DFT results

We ran WC on substitutional ruthenium on the silver site (Ru$_{\mathrm{Ag}}$) in chalcopyrite AgAlTe$_2$ (10% Ru-doped) and found that its calculated widest gap near the Fermi level is 0.561 eV and its calculated gap between filled and empty levels is 0.561 eV. Experiment gives undoped AgAlTe2 (I-42d) a band gap of 2.3 eV. When the (11-20) surface of Cd4HgS2Se3 in R3m (8.5 Å film) is calculated with TASK, the ionization energy is 5.98 eV. When substitutional cadmium on the gallium site (Cd$_{\mathrm{Ga}}$) in GaIr$_2$Zn in #225 (1 in every 8 substituted) is calculated with PET-OMat-S (machine-learned potential), the substitution energy is 1.86 eV. We ran DFT-HSE06 on the (100) surface plane of GaIn$_4$P$_4$Sb in #44 (film 8.4 angstroms in thickness) and found that its calculated band gap is 1.23 eV. We ran DFT-HSE06 on the (11-20) surface plane of CdPb$_3$S$_5$Sn in #160 (film 8.2 angstroms in thickness) and found that its electron affinity is 2.98 eV. We ran PET-MAD-S 1.6+D3(BJ) (machine-learned potential) on Al$_3$GaP$_4$S$_{12}$Se$_4$ in #1 and found that its shear modulus (Hill average) is 18.16 GPa, its Young's modulus (Hill average) is 44.80 GPa, its highest zone-centre vibration of the computed cell is 551.3 cm⁻¹, its energy of mixing from AlPS3Se and GaPS3Se in the P1 structure is 0.004 meV/atom, its Poisson's ratio (Hill average) is 0.234 and its longitudinal speed of sound in a polycrystal is 4.228 km/s. When substitutional vanadium on the lanthanum site in hexagonal La$_2$O$_3$ in #164 (1 in every 18 substituted) is calculated with DFT-r2SCAN, the substitution energy is 3.63 eV. We ran DFT-PBEsol on the (001) surface plane of RhTi$_2$ in #139 (film 14.5 angstroms in thickness) and found that its work function is 4.15 eV. We ran DFT-PBEsol on Al$_3$Fe$_3$Mn$_2$ in #71 and found that its lattice constant a is 2.800 Å, its lattice constant b is 3.946 Å, its lattice constant c is 16.08 Å, its density is 6.699 g/cm³, its mean distance to the nearest neighbour is 2.363 Å and its shortest distance between two atoms is 2.312 Å. We ran rMS-RPBEl on neutral interstitial fluorine (F$_{\mathrm{i}}$) in Bi$_2$Sb$_2$Se$_3$Te$_3$ in #12 (30-atom supercell, referenced to the pure elements) (remark: doubtful: it includes the strain energy of another functional's geometry) and found that its defect formation energy is -1.38 eV. When substitutional tin on the gallium site (Sn$_{\mathrm{Ga}}$) in AgAsGa$_2$Se$_2$ in #119 (1 in every 10 substituted) is calculated with DFT (LDA) (remark: doubtful: it includes the strain energy of another functional's geometry), the substitution energy is 1.14 eV. When substitutional sulfur on the selenium site (S$_{\mathrm{Se}}$) in a sheet of Se$_2$Te (1 in every 24 substituted) is calculated with SevenNet-0 (machine-learned potential) (remark: doubtful: the cells may differ in a second way, such as a distortion that only some of them made, so their differences needn't come from the stated change), the substitution energy is -0.33 eV. We ran r2SCAN+rVV10+SOC on C$_3$N$_2$Ti$_8$ in #12 and found that its density of states within about 0.4 eV of the Fermi level is 0.461 states/eV per atom. We ran optPBE-vdW on the (100) surface plane of C$_2$Mn$_2$Sr in #139 (film 5.3 angstroms in thickness) and found that its work function is 3.92 eV. We ran DFT-r2SCAN on Te$_6$Ti$_3$V in #148 (remark: doubtful: the cell isn't fully relaxed) and found that its density of states within about 0.4 eV of the Fermi level is 0.579 states/eV per atom, its spin polarisation near the Fermi level is 61.41 % and its largest spin moment on one atom is 2.526 μB. We ran AM05 on substitutional oxygen on the nitrogen site (O$_{\mathrm{N}}$) (next to 6 Ta) in CN$_3$Nb$_2$Ta$_2$ in #164 (8.33% O-doped) and found that its density of states within about 0.4 eV of the Fermi level is 0.348 states/eV per atom. When Ag$_2$Co$_2$NiRh in #1 is calculated with HSE12s, the density of states within about 0.4 eV of the Fermi level is 0.309 states/eV per atom and the spin polarisation near the Fermi level is -22.67 %. When Ag$_2$LaPd$_4$ in #139 is calculated with DFT-r2SCAN, the density of states within about 0.4 eV of the Fermi level is 0.369 states/eV per atom. When Ba$_5$Ca in #38 is calculated with DFT-HSE06, the density of states within about 0.4 eV of the Fermi level is 1.367 states/eV per atom. When CoNi$_3$ in #187 is calculated with r2SCAN+rVV10, the density of states within about 0.4 eV of the Fermi level is 1.153 states/eV per atom, the spin polarisation near the Fermi level is -73.18 % and the largest spin moment on one atom is 1.970 μB. In the lab, CoNi3 (Fm-3m) shows an ordered moment of 1.9 μB (for Co, neutron diffraction). When the (010) surface plane of Al$_2$Ge$_2$O$_7$ in #14 (film 9.6 angstroms in thickness) is calculated with DFT (LDA), the ionization energy is 8.01 eV. When a sheet of Ti2PSe2 in R-3m (1 layer) is calculated with rVV10, the work function is 5.44 eV. We ran r2SCAN+rVV10 on an atomically thin sheet of At$_2$Cd in #166 (4 ML) and found that its mean electron mass is 0.15 m_e. When substitutional molybdenum on the niobium site (Mo$_{\mathrm{Nb}}$) in a sheet of Nb$_2$PdTe$_6$ (1 in every 6 substituted) is calculated with DFT-PBEsol, the work function is 4.52 eV. We ran DFT-PBEsol on Sn substituting for Mg in Mg3Y3PtPd2 in P31m (1 in 9) and found that its density of states within about 0.4 eV of the Fermi level is 0.683 states/eV per atom. We ran DFT-r2SCAN on the (10-10) surface of SrMgGa4 in P6/mmm (11.8 Å film) (remark: doubtful) and found that its work function is 4.22 eV. We ran HSE06+D3(BJ) on a sheet of W2Mo3S2Se8 in Cm (1 layer) and found that its ionization energy is 5.73 eV. When Cr$_7$FeMn$_3$Si$_5$ in #160 is calculated with DFT-PBEsol (remark: doubtful: the cell and its end members may not have kept one structure), the energy of mixing from Mn3Fe8Si5 and Mn3Cr8Si5 in the Pm-3m structure is -12.49 meV/atom. When the (100) surface plane of InPd$_2$Ti$_2$ in #127 (film 7.4 angstroms in thickness) is calculated with DFT-PBEsol, the calculated band gap is 0.00 eV. When the (11-20) surface of LaCu2P2 in P-3m1 (7.9 Å film) is calculated with DFT-r2SCAN, the density of states within about 0.2 eV of the Fermi level is 0.510 states/eV per atom. We ran r2SCAN+D3(BJ)-ATM on the (100) surface plane of Ag$_2$GeSSe$_2$ in #36 (film 18.2 angstroms in thickness) and found that its ionization energy is 5.57 eV. When Be substituting for Fe in MnFe2Si in Fm-3m (25% Be) is calculated with AM05, the density of states within about 0.4 eV of the Fermi level is 0.800 states/eV per atom, the net spin moment of the cell is 6.017 μB and the largest spin moment on one atom is 2.195 μB.